DFT-HSE06 predicts that mercury telluride (P6₃/mmc, No. 194) has a density of states within about 0.2 eV of the Fermi level of 0.426 states/eV per atom and a mean Fermi velocity of 3.128 10⁵ m/s.
DFT-r2SCAN gives Ir₂RhCo₄Ni (P4/mmm, No. 123) a density of states within about 0.2 eV of the Fermi level of 0.842 states/eV per atom, a spin polarisation near the Fermi level of -48.34 % and a largest spin moment on one atom of 2.166 μB.
vdW-DF2 gives FeCo₄Pd₂Pt₃ (Pmm2, No. 25) (at 5 GPa) a density of states within about 0.2 eV of the Fermi level of 1.043 states/eV per atom, a spin polarisation near the Fermi level of -60.94 % and a largest spin moment on one atom of 2.784 μB.
DFT-PBEsol predicts that Np₂Rh₂Sn (P4/mbm, No. 127) (+2% uniaxial deformation along [001]) has a density of states within about 0.2 eV of the Fermi level of 2.745 states/eV per atom, a spin polarisation near the Fermi level of 79.14 %, a largest spin moment on one atom of 3.346 μB, an energy relative to the unstrained cell of 1.676 meV/atom and a uniaxial stress, positive in tension of 1.231 GPa.
PBEsol+SOC gives Ti₃Cu₄ (I4/mmm, No. 139) a density of states within about 0.2 eV of the Fermi level of 0.518 states/eV per atom, a largest spin moment on one atom of 0.300 μB and a largest orbital moment on one atom, in size of 0.003 μB. In the lab, it shows an ordered moment of 0.17 μB (single crystal, for Ti, 5 K, single-crystal neutron diffraction).
DFT-HSE06 predicts that ordered TiIn₀.₅Al₀.₅ (P4/mmm, No. 123) (-0.8% biaxial strain parallel to (100)) has a density of states within about 0.2 eV of the Fermi level of 0.541 states/eV per atom, a mean Fermi velocity of 4.285 10⁵ m/s, an energy relative to the unstrained cell of 1.517 meV/atom and a mean in-plane stress, positive in tension of -1.902 GPa.
DFT-PBEsol predicts that Ta₆Mo (I4/mmm, No. 139) (at 6 GPa) has a density of states within about 0.2 eV of the Fermi level of 1.123 states/eV per atom.
DFT-PBEsol predicts that Y₂Ni₂In (Immm, No. 71) has a density of states within about 0.2 eV of the Fermi level of 0.735 states/eV per atom.
DFT-r2SCAN predicts that Ni₄Rh (I4/m, No. 87) has a density of states within about 0.2 eV of the Fermi level of 1.084 states/eV per atom, a spin polarisation near the Fermi level of -74.41 % and a largest spin moment on one atom of 0.819 μB.
TASK predicts that TiIrSi (P6̄2m, No. 189) has a density of states within about 0.2 eV of the Fermi level of 0.510 states/eV per atom.
r2SCAN+SOC gives Ti₂GaC (R3m, No. 160) (-1% uniaxial deformation along [11̄00]) a density of states within about 0.2 eV of the Fermi level of 0.294 states/eV per atom and a mean Fermi velocity of 4.725 10⁵ m/s.
SCAN predicts that V₂Pt₃ (Immm, No. 71) (at 1.5 GPa) has a density of states within about 0.2 eV of the Fermi level of 0.768 states/eV per atom.
optB86b-vdW gives Ti2Ni4ZnAl (P-3m1) (-3.6% uniaxial strain along [1-100], other dimensions held) a density of states within about 0.2 eV of the Fermi level of 0.767 states/eV per atom.
vdW-DF3-opt2 gives niobium dioxide (Fm3̄m, No. 225) a density of states within about 0.2 eV of the Fermi level of 1.205 states/eV per atom, a mean Fermi velocity of 1.814 10⁵ m/s and an energy relative to the I41/a structure of 205.2 meV/atom.
DFT-HSE06 predicts that α-Ta2C (P-3m1) has a density of states within about 0.2 eV of the Fermi level of 0.191 states/eV per atom.
WC+SOC gives alpha-hafnium a density of states within about 0.2 eV of the Fermi level of 0.865 states/eV per atom and a mean Fermi velocity of 3.344 10⁵ m/s.
DFT-r2SCAN gives Ta2Pd3Au4 (C2/m) a density of states within about 0.2 eV of the Fermi level of 0.389 states/eV per atom.
DFT-r2SCAN predicts that BaPd₂Si (P6₃/mmc, No. 194) (lattice parameters set to BaCu₂Si values) has a density of states within about 0.2 eV of the Fermi level of 0.560 states/eV per atom.
OFR2 predicts that Ti₃WCu₂ (P4/mmm, No. 123) has a density of states within about 0.2 eV of the Fermi level of 1.188 states/eV per atom.
DFT-PBEsol predicts that Pt₂Al₃ (P3̄m1, No. 164) (uniaxially strained by +2.4% along [0001], zero transverse strain) has a density of states within about 0.2 eV of the Fermi level of 0.173 states/eV per atom, an energy relative to the unstrained cell of 8.349 meV/atom and a uniaxial stress, positive in tension of 6.816 GPa.
HSE12 predicts that TiNi₅Cu₂ (I4/mmm, No. 139) (-0.8% biaxial strain parallel to (001)) has a density of states within about 0.2 eV of the Fermi level of 0.217 states/eV per atom, an energy relative to the unstrained cell of 0.798 meV/atom and a mean in-plane stress, positive in tension of -1.405 GPa.
DFT (LDA) gives TiIr (P4/mmm) (-1.6% uniaxial strain along [110]) a density of states within about 0.2 eV of the Fermi level of 1.016 states/eV per atom, a mean Fermi velocity of 4.242 10⁵ m/s, an energy relative to the unstrained cell of 2.085 meV/atom and a uniaxial stress, positive in tension of -3.308 GPa.
DFT (LDA) predicts that LiNi₅ (P6̄2m, No. 189) has a density of states within about 0.2 eV of the Fermi level of 1.486 states/eV per atom, a spin polarisation near the Fermi level of -71.33 % and a largest spin moment on one atom of 0.585 μB.
DFT (LDA) predicts that HfIr3 (Pm-3m) has a density of states within about 0.2 eV of the Fermi level of 0.674 states/eV per atom, a mean Fermi velocity of 5.220 10⁵ m/s, a shear modulus (Hill average) of 176.5 GPa, a Young's modulus (Hill average) of 448.1 GPa, an elastic constant C11 of 475.7 GPa and an elastic constant C12 of 247.8 GPa.